Simulation summary

compound, space group, method, Reuss-averaged bulk modulus at 300 K (PBEsol) [GPa], observed
orthorhombic NdRe4Si2, Cmmm, "PBEsol, Reuss's bound at 300 K", 183, -
tetragonal CsAgTeBr, P4/nmm, "PBEsol, Reuss's bound at 300 K", 17.5, -
orthorhombic YRu2B2, Fddd, "PBEsol, Reuss's bound at 300 K", 186.9, -
monoclinic Ni3Si7P10, C2, "PBEsol, Reuss's bound at 300 K", 109.8, -
rhombohedral CaC6, R-3m, "PBEsol, Reuss's bound at 300 K", 104, "bulk modulus 119 GPa (rhombohedral, 300 K, synchrotron x-ray diffraction in diamond-anvil cell)"
tetragonal Mg2Pd5Hg2Cd, P4/mmm, "PBEsol, Reuss's bound at 300 K", 117.8, -
trigonal Hf6Zr2N, P-3m1, "PBEsol, Reuss's bound at 300 K", 120, -
trigonal Nb2C, P-3m1, "PBEsol, Reuss's bound at 300 K", 227, -
B2 LaMg, -, "PBEsol, Reuss's bound at 300 K", 34.8, -
cubic CaMgTl2, Fm-3m, "PBEsol, Reuss's bound at 300 K", 36, -
monoclinic ScNb4GaSi3, P21, "PBEsol, Reuss's bound at 300 K", 165.4, -